Simulation summary

rhombohedral lanthanum aluminate (space group No. 167) by r²SCAN with independent particles and HSE06's gap, at 589 nm → optical constant n at 589 nm 2.05; vs experiment: refractive index = 2 (at 1240 nm, spectroscopic ellipsometry)
LiCaSb (space group No. 62) by the Wannier-Mott model (on r²SCAN's masses and permittivity) → a_exc (Wannier-Mott) 30.5 Å, Wannier-Mott exciton binding energy 0.026 eV
beta-magnesium arsenide by r2SCAN → calculated bandgap 1.42 eV; vs experiment: Mg3As2 (cubic, Ia-3): band gap = 2.6 eV
BeGeO3 (space group No. 9) by r2SCAN → formation energy per atom -2.19 eV atom⁻¹